CaPd6Al4 (P-6m2, hexagonal)
functional: r²SCAN
shear modulus: 53.7 GPa
Young's modulus: 142 GPa
Poisson ratio: 0.32
density: 7.34 g/cm³
hydrostatic bulk modulus: 134 GPa
universal anisotropy index: 0.24

V2Fe3Ni3 (Pmmm, orthorhombic)
functional: r²SCAN
shear modulus: 88.6 GPa
Young's modulus: 228 GPa
Poisson ratio: 0.29
density: 8.08 g/cm³
hydrostatic bulk modulus: 177 GPa
universal anisotropy index: 2.6

CaLa2In2 (P4/mbm, tetragonal)
functional: r²SCAN
shear modulus: 21.7 GPa
Young's modulus: 55.9 GPa
Poisson ratio: 0.29
density: 5.38 g/cm³
hydrostatic bulk modulus: 43.7 GPa
universal anisotropy index: 2.3

Sr2Ni3RhGe4 (P-4m2, tetragonal)
functional: r²SCAN
shear modulus: 48.3 GPa
Young's modulus: 124 GPa
Poisson ratio: 0.29
density: 7.05 g/cm³
hydrostatic bulk modulus: 96.6 GPa
universal anisotropy index: 0.59

Ni3B (I-4, tetragonal)
functional: r²SCAN
shear modulus: 78.0 GPa
Young's modulus: 213 GPa
Poisson ratio: 0.36
density: 8.58 g/cm³
hydrostatic bulk modulus: 262 GPa
universal anisotropy index: 1.7
experimental value: Ni3B (orthorhombic, Pnma): density 8.2 g/cm³ (theoretical density from lattice)

Sr2Pd6P (C2/m, monoclinic)
functional: r²SCAN
shear modulus: 29.2 GPa
Young's modulus: 80.0 GPa
Poisson ratio: 0.37
density: 8.42 g/cm³
hydrostatic bulk modulus: 103 GPa
universal anisotropy index: 0.63

Na2Li(NH2)3 (P4_2/m, tetragonal)
functional: r²SCAN
shear modulus: 16.7 GPa
Young's modulus: 41.9 GPa
Poisson ratio: 0.25
density: 1.61 g/cm³
hydrostatic bulk modulus: 28.2 GPa
universal anisotropy index: 0.35

Hf4Zr3In (Immm, orthorhombic)
functional: r²SCAN
shear modulus: 45.5 GPa
Young's modulus: 119 GPa
Poisson ratio: 0.31
density: 10.2 g/cm³
hydrostatic bulk modulus: 103 GPa
universal anisotropy index: 1.5

CaSnB2S6 (R-3, rhombohedral)
functional: r²SCAN
shear modulus: 26.5 GPa
Young's modulus: 68.7 GPa
Poisson ratio: 0.29
density: 2.93 g/cm³
hydrostatic bulk modulus: 53.0 GPa
universal anisotropy index: 0.85

CuS2O7 (P-1)
functional: r²SCAN
shear modulus: 18.6 GPa
Young's modulus: 48.1 GPa
Poisson ratio: 0.29
density: 2.91 g/cm³
hydrostatic bulk modulus: 34.7 GPa
universal anisotropy index: 2.1

wurtzite GaN
functional: r²SCAN
shear modulus: 114 GPa
Young's modulus: 287 GPa
Poisson ratio: 0.26
density: 6.11 g/cm³
hydrostatic bulk modulus: 197 GPa
universal anisotropy index: 0.13
experimental value: shear modulus 121 GPa (wurtzite, single crystal, indentation), Young's modulus 308 GPa (single crystal), Poisson's ratio 0.255 (isotropic average of measured elastic constants), density 6.1 g/cm³ (wurtzite, 300 K), bulk modulus 187 GPa (wurtzite, bulk material, high-pressure X-ray diffraction)

TlSmW2O8 (C2/c, monoclinic)
functional: r²SCAN
shear modulus: 45.5 GPa
Young's modulus: 119 GPa
Poisson ratio: 0.31
density: 8.57 g/cm³
hydrostatic bulk modulus: 101 GPa
universal anisotropy index: 0.43

Y2Rh3IrGa4 (P-4m2, tetragonal)
functional: r²SCAN
shear modulus: 32.3 GPa
Young's modulus: 89.9 GPa
Poisson ratio: 0.39
density: 8.94 g/cm³
hydrostatic bulk modulus: 140 GPa
universal anisotropy index: 0.29

HfZrN (P3m1, trigonal)
functional: r²SCAN
shear modulus: 82.9 GPa
Young's modulus: 213 GPa
Poisson ratio: 0.28
density: 9.85 g/cm³
hydrostatic bulk modulus: 163 GPa
universal anisotropy index: 2.5

Ta5Ga2Sn (I4/mcm, tetragonal)
functional: r²SCAN
shear modulus: 99.9 GPa
Young's modulus: 256 GPa
Poisson ratio: 0.28
density: 13.9 g/cm³
hydrostatic bulk modulus: 195 GPa
universal anisotropy index: 0.12

Mn2Pd5Cu (I4/mmm)
functional: r²SCAN
shear modulus: 61.4 GPa
Young's modulus: 163 GPa
Poisson ratio: 0.33
density: 10.2 g/cm³
hydrostatic bulk modulus: 161 GPa
universal anisotropy index: 1.3